How well do first-principles methods describe AlVTe2O8 (P21/c)?

Volume: expt.: 13.05 Å³/atom (298 K, diffraction) | calculated: AM05 13.31 Å³/atom; LDA 11.99 Å³/atom; PBE 14 Å³/atom; PBE+U 14 Å³/atom; rVV10 13.19 Å³/atom; HSE06 13.58 Å³/atom; HSEsol 12.68 Å³/atom; LAK 13.41 Å³/atom; vdW-DF3-opt2 12.74 Å³/atom; optB88-vdW 13.02 Å³/atom; BEEF-vdW 14.25 Å³/atom; PBEsol 12.7 Å³/atom; r2SCAN 13.07 Å³/atom; PBE0 13.53 Å³/atom
Band gap: expt.: 2.9 eV (UV-vis diffuse reflectance) | calculated: AM05 2.75 eV; PBE 2.79 eV; revPBE+D3 2.59 eV; r2SCAN 3.04 eV; an optimally tuned hybrid with spin-orbit coupling, on the r2SCAN+rVV10 structure 4.71 eV; PBE0 5.05 eV; B3LYP, on the r2SCAN+rVV10 structure 4.28 eV; r2SCANh, on the r2SCAN+rVV10 structure 3.71 eV; HSE06 3.99 eV; r2SCANh 3.90 eV; vdW-DF3-opt2 2.53 eV; PBEsol 2.56 eV; LDA 2.41 eV; vdW-DF-cx 2.52 eV